Calculated properties

Within GFN1-xTB (tight binding), NbMoS2Se2 (P-6m2) (-3% biaxial strain in the (0001) plane) (remark: doubtful: it relaxed to a cell whose proportions differ from the given one's by over 8%) is found to have a volume of 17 Å³ per atom.
Fe2Te3 (P-31c) was studied in PET-OMat-S (machine-learned potential), where its volume equals 21 Å³ per atom.
Within MACE-MPA-0 (machine-learned potential), Hf4O15Pb5Zr (Cmm2) is found to have a volume of 15 Å³ per atom.
Within MACE-MPA-0 (machine-learned potential), AlGaTi2 (P4/mmm) (uniaxial [110] strain of +1.5%) is found to have a volume of 16 Å³ per atom.
Within MACE-MPA-0 (machine-learned potential), GeInSe4Y (I-4m2) is found to have a volume of 26 Å³ per atom.
Mo5N7W2 (P-6m2) ((0001)-plane biaxial strain: -0.75%) was studied in GGA-PBE, where its volume equals 10 Å³ per atom.
Within LDA, 3R-WS2 (R3m) (+2% uniaxial strain along [0001]) is found to have a volume of 17 Å³ per atom. Experimentally, unstrained WS2 (R3m) has a volume of 17.74 Å³/atom (diffraction).
Within GGA-PBE, layered hexagonal AlN (P63/mmc) (initial space group P63/mmc) is found to have a volume of 10 Å³ per atom. Experiment gives AlN (P63mc) a volume of 10.43 Å³/atom (diffraction).
GeTiZr (Cmcm) was studied in GGA-PBEsol, where its volume equals 18 Å³ per atom.
YInSi2O7 (C2) was studied in MACE-MPA-0 (machine-learned potential), where its volume equals 13 Å³ per atom.
Al3InN4 (Cmmm) was studied in PET-OMat-S+D3(BJ) (machine-learned potential), where its volume equals 9 Å³ per atom.
AsLi2O6Ta (R-3) was studied in GGA-PBEsol, where its volume equals 10 Å³ per atom.